DFT results

| compound | space group | system | functional | remark | result | experiment |
|---|---|---|---|---|---|---|
| ErRbS₂ | R3̄m, rhombohedral | at 6 gigapascals | MACE-MPA-0+D3(BJ) (machine-learned potential) | - | volume 24 Å³/atom | ErRbS2 (R-3m) at ambient pressure: volume = 26.67 Å³/atom (293 K, diffraction) |
| CoMn₂O₆V | R3, rhombohedral | - | optB86b-vdW | doubtful | magnetic moment 0.0 μB/atom | - |
| AuBa₄Cu₂ | P1, triclinic | atomic ordering with P1 symmetry | SevenNet-l3i5 (machine-learned potential) | - | shear modulus (Hill average) 9.75 GPa; Young's modulus (Hill average) 23.37 GPa; highest zone-centre vibration of the computed cell 166.9 cm⁻¹; Poisson's ratio (Hill average) 0.198; longitudinal speed of sound in a polycrystal 2.342 km/s; transverse speed of sound in a polycrystal 1.437 km/s | - |
| BaCa3Te4 | Cmmm | - | MACE-MPA-0 (machine-learned potential) | - | volume 36 Å³/atom | - |
| CH₇N₇O₄ | Pc, monoclinic | -1% biaxial strain parallel to (001) | rVV10 | - | volume 9 Å³/atom | unstrained CH7N7O4 (Pc): volume = 9.59 Å³/atom (293 K, diffraction) |
| W₂Zr₃ | I4/mmm, tetragonal | - | HSE03 | - | calculated band gap 0.0 eV | - |
| YMnSb2 | P4/nmm | - | r2SCAN | - | formation energy -0.7 eV/atom | - |
| Ba₉Ge₄O | I4/m, tetragonal | +1% [001] uniaxial strain | HSE06 | - | mean transverse strain -0.328 % | - |
| F₂Xe | Fm3̄m, cubic | - | r2SCAN+D3(BJ) | doubtful | volume 20 Å³/atom | - |
| CrFePt₆ | P4/mmm, tetragonal | - | PBEsol | - | density of states within about 0.2 eV of the Fermi level 1.247 states/eV per atom; spin polarisation near the Fermi level 27.53 %; largest spin moment on one atom 3.242 μB | - |
| Ge₄S₂SeSn₄Te₅ | P2/m, monoclinic | - | r2SCAN | - | mean distance from the Ge site to its 6 nearest neighbours 2.891 Å | - |
| Ca6SnSiO2 | P4/mmm | P4/mmm order with 67% unlike pairs | LDA | doubtful: it includes the strain energy of another functional's geometry | energy relative to the Fm-3m order -2.546 meV/atom | - |